Calculated properties

At the PBEsol level, SrCaRh4Sn4 in Cmmm (-1.5% uniaxial strain along [001]) shows an average volume per atom of 21.5 Å^3/atom.
According to PET-MAD-S 1.6+D3(BJ) (machine-learned potential), MgCd2ZnO4 in Pmm2 has an average volume per atom of 13.7 Å^3/atom.
At the LDA level, Cd3Zn2Se2Te3 in Imm2 (+1% biaxial strain in the (010) plane) shows an average volume per atom of 28.8 Å^3/atom.
At the PET-OMat-S (machine-learned potential) level, TiHfSi2S8 in I-4m2 shows an average volume per atom of 20.5 Å^3/atom.
According to r2SCAN, Sc3CuO6 in P-1 has an average volume per atom of 10.8 Å^3/atom.
At the r2SCAN level, AlIr2ZrY in I-4m2 (uniaxially strained by +1.2% along [001]) shows an average volume per atom of 19.9 Å^3/atom.
At the Stillinger-Weber (force field) level, Hg3CdTe4 in R3m (at 0.5 GPa) shows an average volume per atom of 33.4 Å^3/atom.
At the r2SCAN level, Hf2TaZr in Fm-3m shows an average volume per atom of 21.0 Å^3/atom.
According to LDA, RuWP2 in P63/mmc has an average volume per atom of 13.9 Å^3/atom.
At the LDA level, hexagonal diamond Si in P63/mmc shows an average volume per atom of 19.8 Å^3/atom. As measured, Si (Fd-3m) has a volume of 20.02 Å³/atom (diffraction).
According to PBEsol, Al2InN3 in P3m1 (at 1.5 GPa) has an average volume per atom of 11.9 Å^3/atom.
At the PBEsol level, CeAg2CsCl6 in R3 shows an average volume per atom of 27.9 Å^3/atom.